Calculated properties

In2AsSb (space group R3m) by HSE06+D3(BJ)-ATM -> calculated band gap 0.00 eV; vs lab value: InAs0.50Sb0.50 (alloy, zinc blende, F-43m): band gap 0.11 eV (film, 5 K, magneto-infrared transmission)
rhombohedral ZnSiSb₂ (space group R3m) by r2SCAN meta-GGA -> density of states within about 0.4 eV of the Fermi level 0.207 states/eV per atom
Cs3RbF4 (space group Pm-3m) by r2SCAN meta-GGA -> bulk modulus 27 GPa
wurtzite BP (space group P63mc), (10-10) surface, 16.6 Å film by r2SCAN meta-GGA -> ionization energy 5.07 eV
L12 MnNi3 (space group Pm-3m), (111) surface, 4.1 Å film by DFT (PBE) -> spin polarisation near the Fermi level -59.37 %, largest spin moment on one atom 3.661 μB
ZnTe by DFT (PBE) -> volume 29.9 Å³ per atom; vs lab value: volume 28.22 Å³/atom (diffraction)
trigonal InGa₃Te₂Se₂ (space group P3m1), neutral Ga self-interstitial (Gaᵢ), 32-atom host supercell by r2SCAN+D3(BJ)-ATM -> calculated widest gap near the Fermi level 0.727 eV, calculated gap between filled and empty levels 0.000 eV
tetragonal AlBP₂ (space group P4̄m2), Si substituting for P (Si_P), 1-in-16 replacement by DFT (PBEsol) (remark: doubtful) -> net spin moment of the cell 0.333 μB, largest spin moment on one atom 0.045 μB
ordered HfTe₁.₅S₁.₅, neutral Te-on-S antisite defect (Te_S) (site 3 of 3) in a sheet, +1% in-plane biaxial strain, 32-atom supercell by DFT (PBEsol) -> height between the outermost atoms 6.398 Å, mean outward shift of the defect site's first shell of neighbours 0.119 Å, largest shift of a host atom 0.273 Å
TaSi₂, thin (001)-oriented layer, ca. 8 Å thick, outermost silicon exchanged for aluminum by PBE+SOC -> density of states at the Fermi level 0.283 states/eV per atom
YbTe (space group Fm-3m), (001) surface, 12.5 Å film by MACE-MPA-0 (machine-learned potential) -> surface energy 0.41 J/m²
orthorhombic IrPtGe₂ (space group Pmn2₁) by MACE-MPA-0 (machine-learned potential) -> volume 16.3 Å³ per atom
TiWN (space group P3m1) by PET-MAD-S 1.6 (machine-learned potential) -> bulk modulus 270 GPa
monoclinic AlInGa₂Zn₂O₈ (space group Pm) by mBJ (remark: doubtful) -> hole mass (harmonic mean over directions) 1.706 m_e
tetragonal PbSnO₂ (space group P4/nmm), two-dimensional crystal, 4 ML by rev-vdW-DF2 -> ionization energy 4.94 eV
hexagonal NbMoB₄ (space group P6/mmm) by DFT (PBEsol) (remark: without LO-TO splitting) -> highest zone-center phonon 823 cm⁻¹